First-principles data

Ag2NbAsO6 (P-1, #2) / SevenNet-l3i5 (machine-learned potential) (remark: without LO-TO splitting) / highest Γ-point phonon frequency: 861 cm⁻¹
Y2Pt2In (Immm, #71) / DFT (LDA) (remark: without LO-TO splitting) / highest Γ-point phonon frequency: 195 cm⁻¹
LaLu4AgS8 (R3m, #160) / DFT (r2SCAN) (remark: without LO-TO splitting) / highest Γ-point phonon frequency: 344 cm⁻¹
Pb2AlNbO6 (Fm-3m, #225) / DFT-PBEsol (remark: without LO-TO splitting) / highest Γ-point phonon frequency: 805 cm⁻¹
ZrPtCu2 (P4/mmm) / DFT (r2SCAN) (remark: without LO-TO splitting) / highest Γ-point phonon frequency: 206 cm⁻¹
ordered Cs0.5Rb0.5S (Pmc21, #26) / PET-OMAD-S+D3(BJ) (machine-learned potential) (remark: without LO-TO splitting) / highest Γ-point phonon frequency: 461 cm⁻¹
Nb2W5 (R-3m, #166), (0001)-plane biaxial strain: +0.5% / DFT (r2SCAN) (remark: without LO-TO splitting) / highest Γ-point phonon frequency: 244 cm⁻¹
V5Ni (Cmmm, #65), under 3 GPa / DFT (r2SCAN) (remark: without LO-TO splitting) / highest Γ-point phonon frequency: 313 cm⁻¹
MgGa2 (P6/mmm, #191) / PET-OMat-S (machine-learned potential) (remark: without LO-TO splitting) / highest Γ-point phonon frequency: 169 cm⁻¹
Zn2AsBr (I-42d, #122), at the lattice parameters of Zn2PBr / DFT-PBEsol (remark: without LO-TO splitting) / highest Γ-point phonon frequency: 311 cm⁻¹
RuNiCu (P4mm) / DFT-PBEsol (remark: without LO-TO splitting) / highest Γ-point phonon frequency: 285 cm⁻¹
Y2LuAlS6 (R3, #146) / DFT-PBEsol (remark: without LO-TO splitting) / highest Γ-point phonon frequency: 339 cm⁻¹
Si4GeSn3 (P2) / DFT (r2SCAN) (remark: without LO-TO splitting) / highest Γ-point phonon frequency: 420 cm⁻¹
LaHg3Al (I4mm) / MACE-MPA-0 (machine-learned potential) (remark: without LO-TO splitting) / highest Γ-point phonon frequency: 291 cm⁻¹
Ti6O (P-31m, #162), uniaxial strain ∥ [0001]: +1.2% / DFT-PBEsol (remark: without LO-TO splitting) / highest Γ-point phonon frequency: 512 cm⁻¹
alpha-lithia / DFT (r2SCAN) (remark: without LO-TO splitting) / highest Γ-point phonon frequency: 546 cm⁻¹ [observed: highest zone-centre phonon = 520 cm⁻¹ (antifluorite, powder, Raman spectroscopy)]
SrOsRuO6 (P312, #149) / MACE-MPA-0 (machine-learned potential) (remark: without LO-TO splitting) / highest Γ-point phonon frequency: 584 cm⁻¹
Rh3Cd2Sb (P-3m1, #164), at the lattice parameters of Rh3Zn2Sb / DFT-PBEsol (remark: without LO-TO splitting) / highest Γ-point phonon frequency: 255 cm⁻¹
MgY3S (Pm-3m) / DFT-PBEsol (remark: without LO-TO splitting) / highest Γ-point phonon frequency: 403 cm⁻¹
fluorite-type PtSn2, (111)-plane biaxial strain: -1% / optB88-vdW (remark: without LO-TO splitting) / highest Γ-point phonon frequency: 132 cm⁻¹
MoNi2Al (P4/mmm, #123) / MACE-MPA-0 (machine-learned potential) (remark: without LO-TO splitting) / highest Γ-point phonon frequency: 286 cm⁻¹
Al2BAs2Sb (Imm2) / DFT-PBEsol (remark: without LO-TO splitting) / highest Γ-point phonon frequency: 586 cm⁻¹
Ti4C3N (Pm-3m, #221) / BEEF-vdW (remark: without LO-TO splitting) / highest Γ-point phonon frequency: 591 cm⁻¹
Ba2SrNBi (P4/mmm) / DFT (LDA) (remark: without LO-TO splitting) / highest Γ-point phonon frequency: 154 cm⁻¹